First-principles data

Q: What does SevenNet-0 (machine-learned potential) give for neutral antisite Ta on the Nb sublattice (TaNb) in TaNbP4 in Cm, #8 (36-atom cell, from the pure elements)?
A: The formation energy E_f is 0.11 eV.

Task: estimate the PET-MAD-S 1.6 (machine-learned potential) result for wolframite-type scandium tantalate(001) in P2/c, #13 (10.2 Å film).
Answer: E_surf 1.52 J m⁻²

Task: estimate the PET-OMat-S (machine-learned potential) result for Sn3PbSe3S in P4/mmm, #123.
Answer: volume 27.7 A^3/atom

Q: What does PBE+D3(BJ) give for Bi substituting for S in NbSTe in P-6m2 (1 in 8)?
A: The energy of substitution is 2.50 eV.

Q: What does PET-OMAD-S (machine-learned potential) give for Cu2AsBr in P3m1, #156?
A: The volume is 19.8 A^3/atom.

Q: What does PBE give for a substitutional Bi impurity at the Si site (BiSi) (site 2 of 4) in GeSi4C5 in P3m1, #156 (1 in 16)?
A: The energy of substitution is 6.03 eV.

Task: estimate the PBEsol result for WGeSi in P4/mmm, #123.
Answer: unit-cell parameter a 3.257 Å and c lattice constant 8.015 Å

Q: What does PBEsol give for MoFeCuMg(110) in P4mm, #99 (7.5 Å film)?
A: The density of electronic states g(E) within roughly 0.2 eV on either side of the Fermi level is 0.764 states/eV per atom, the DOS spin polarization near E_F is -27.54 % and the maximum spin magnetic moment on a single atom is 2.665 μB.

Task: estimate the PBE result for a neutral Bi vacancy in Bi2O2Se in I4/mmm (25-atom cell).
Answer: avg. 1NN radial relaxation around the defect (+ outward, − inward) 0.174 Å and greatest distance moved by any host atom 0.175 Å

Task: estimate the PBE result for a neutral Si vacancy defect (VSi) (next to 4 Co) in Co2NiSi6 in I4/mmm, #139 (45-atom cell, from the pure elements).
Answer: formation energy E_f 2.28 eV

Q: What does LDA give for a thin (11-20)-oriented layer of molybdenum monocarbide (about 7 Å thick, with Si for the outermost C)?
A: The density of electronic states g(E) within roughly 0.2 eV on either side of the Fermi level is 0.609 states/eV per atom.

Task: estimate the vdW-DF-cx result for a substitutional Pb impurity at the Al site (PbAl) (site 2 of 3) in Al3GaO6 in R3, #146 (1 in 12) (remark: doubtful: it includes the strain energy of another functional's geometry).
Answer: energy of substitution 8.31 eV

Task: estimate the PBEsol result for the (010) surface of TaWGe2Si2 in Amm2 (4.6 Å film).
Answer: E_vac − E_F 4.52 eV

Task: estimate the PBEsol result for the (100) surface of MnP in Pnma (5.1 Å film).
Answer: density of electronic states g(E) within roughly 0.2 eV on either side of the Fermi level 0.742 states/eV per atom, DOS spin polarization near E_F -11.58 % and maximum spin magnetic moment on a single atom 2.064 μB

Task: estimate the HSE06@PBE result for a (100) film of HfO2 (about 8 Å thick).
Answer: electron affinity (EA) 2.52 eV

Experimentally, Cd2V2O7 (P-1) has a volume of 12.79 Å³/atom (296 K, diffraction).
Q: What does PBE give for cadmium pyrovanadate in C2/m, #12?
A: The volume is 14.6 A^3/atom.

As measured, CdSe (F-43m) has a band gap of 1.7 eV (zincblende, 300 K).
Q: What does HSE06@PBE give for zincblende cadmium selenide in F-43m, #216?
A: The calculated band-gap energy is 1.31 eV.

Q: What does r2SCAN+D3(BJ) give for a neutral native Ta interstitial (Ta_i) in Ba2LaTaO6 in R-3, #148 (30-atom cell)?
A: The calculated largest eigenvalue gap in the neighborhood of the Fermi level is 2.172 eV and the calculated energy gap between occupied and unoccupied states is 0.649 eV.

Q: What does PBE give for HfZr(10-10) in R-3m, #166 (5.5 Å film)?
A: The density of electronic states g(E) within roughly 0.2 eV on either side of the Fermi level is 1.413 states/eV per atom.

Q: What does r2SCAN give for B2 cobalt aluminide in Pm-3m, #221 (remark: doubtful)?
A: The mean magnitude of the group velocity on the Fermi surface is 2.960 10⁵ m/s.

Task: estimate the HSE06@PBE result for corundum-type indium(III) sulfide(0001) (11.6 Å film).
Answer: electron affinity (EA) 5.66 eV

In experiments on CuInS2 (I-42d), the volume is 21.20 Å³/atom (diffraction).
Q: What does PET-OMat-S (machine-learned potential) give for chalcopyrite copper indium sulfide?
A: The volume is 21.7 A^3/atom.

Q: What does LDA give for a nanosheet of rucklidgeite (PbBi2Te4) (2 layers)?
A: The VBM depth below vacuum is 5.15 eV.

Task: estimate the r2SCAN result for a neutral P vacancy defect (VP) (site 3 of 5) in In4AlP5 in Cm, #8 (30-atom cell).
Answer: avg. 1NN radial relaxation around the defect (+ outward, − inward) -0.273 Å and greatest distance moved by any host atom 0.417 Å